MgBeSi₂P₄ (I4̄, No. 82) by HSE03 -> volume 19 Å³/atom
MoNi₂Si₃ (R3m, No. 160) by PET-OMat-S (machine-learned potential) -> volume 14 Å³/atom
Co₂Au₁₀InSn₃ (Cm, No. 8) by DFT (PBEsol) -> volume 18 Å³/atom
Al₃B₃N₃Sb₂P (P31m, No. 157) by DFT (PBEsol) -> volume 13 Å³/atom
IrIn₅ (I4/mcm, No. 140) by PET-OMat-S (machine-learned potential) -> volume 23 Å³/atom
Ta₂MoPd (P4/mmm, No. 123) by EAM (force field) -> volume 17 Å³/atom
ordered Cs₀.₅Rb₀.₅ICl₆ (R3̄m, No. 166) by AM05 -> volume 33 Å³/atom
PdIn3 (Cmcm) by DFT (PBEsol) -> volume 21 Å³/atom
Ta₃V₃FeIr (R3, No. 146) by PET-OMat-S (machine-learned potential) -> volume 15 Å³/atom
molybdenum diarsenide (Cmc2₁, No. 36) by PET-OMat-S (machine-learned potential) -> volume 17 Å³/atom; vs measured: MoAs2 (C2): volume 16.77 Å³/atom (diffraction)
La₂RhSn₄ (Amm2, No. 38) by DFT (PBEsol) -> volume 26 Å³/atom
potassium hexabromoosmate (C2/m, No. 12) by r2SCAN meta-GGA -> volume 31 Å³/atom; vs measured: K2OsBr6 (Fm-3m): volume 30.35 Å³/atom (diffraction)
Ti₅Ta (P6̄2m, No. 189) by EAM (force field) -> volume 18 Å³/atom
ordered PbS₀.₂Te₀.₈ (Immm, No. 71) by HSE06 hybrid DFT -> volume 33 Å³/atom
PdPt₅B₄ (C2, No. 5) by DFT (PBEsol) -> volume 12 Å³/atom
Nb3WMo6 (P21/m) by r2SCAN meta-GGA -> volume 16 Å³/atom